Rb4IrO4 in C2/m; LDA (remark: doubtful: it includes the strain energy of another functional's geometry); formation energy from the elements: -1.50 eV per atom
Ba3Sr2CaO6 in C2; vdW-DF-C09 (remark: doubtful: it includes the strain energy of another functional's geometry); formation energy from the elements: -3.09 eV per atom
Ca₂GdYLi₄Pb₄ in C2/m; PET-OMat-S (machine-learned potential); formation energy from the elements: -0.51 eV per atom
SrNiS₃ in P6₃/mmc; LDA (remark: doubtful: it includes the strain energy of another functional's geometry); formation energy from the elements: -0.99 eV per atom
RbTlZn₂Sb₂ in P-3m1; PBEsol; formation energy from the elements: -0.16 eV per atom
ScCoGe in P-62m; PBEsol; formation energy from the elements: -0.74 eV per atom
Ti4AlSb in C2/m; PBEsol; formation energy from the elements: -0.39 eV per atom
Sr₄SbBr₅ in C2/m; r2SCAN; formation energy from the elements: -2.23 eV per atom
BaCaCdAsBi in Cmc21; PBEsol+D3(BJ) (remark: doubtful: it includes the strain energy of another functional's geometry); formation energy from the elements: -0.92 eV per atom
InSbSnS in R3m; PBEsol; formation energy from the elements: -0.20 eV per atom
InSiO₃ in P-31m; HSE06; formation energy from the elements: -2.25 eV per atom
Ti₅AuIn₄ in P4/mmm; HSE06 (remark: doubtful: it includes the strain energy of another functional's geometry); formation energy from the elements: -0.24 eV per atom
Bi2Si3O9 in P63/m; r2SCAN; formation energy from the elements: -2.48 eV per atom
corundum-type In₂O₃; PBEsol; formation energy from the elements: -1.62 eV per atom [experiment: formation enthalpy = -925.92 kJ/mol, or -1.9193 eV/atom (α, 298 K)]
W₄ZrTiMo₂S₁₆ in Amm2; HSE06 (remark: doubtful: it includes the strain energy of another functional's geometry); formation energy from the elements: -0.94 eV per atom
Cd₃Hg₂SeTe₄ in Imm2; PBEsol+D3(BJ) (remark: doubtful: it includes the strain energy of another functional's geometry); formation energy from the elements: -0.16 eV per atom
Ta₅Fe in P4/mmm; HSE06 (remark: doubtful: it includes the strain energy of another functional's geometry); formation energy from the elements: 0.03 eV per atom
InGa₃P₂Sb₂ in C2; r2SCAN; formation energy from the elements: -0.31 eV per atom
Cd₃PbSnSe₂Te₃ in C2; r2SCAN; formation energy from the elements: -0.46 eV per atom
ScAsTe in Pnma; MS2 (remark: doubtful: it includes the strain energy of another functional's geometry); formation energy from the elements: -1.10 eV per atom
Cu₃Nb₂O₈ in P-1; PBEsol (remark: not the ground state); formation energy from the elements: -1.67 eV per atom
Zr₂TiC₂ in C2/m; r2SCAN; formation energy from the elements: -0.88 eV per atom
Al4CO4 in Cmc21; HSE06; formation energy from the elements: -2.44 eV per atom [experiment: formation enthalpy = -2303 kJ/mol (powder, 298.15 K, vapour pressure measurements)]
Co₃Ni₅ in Cmmm; LDA (remark: doubtful: it includes the strain energy of another functional's geometry); formation energy from the elements: 0.04 eV per atom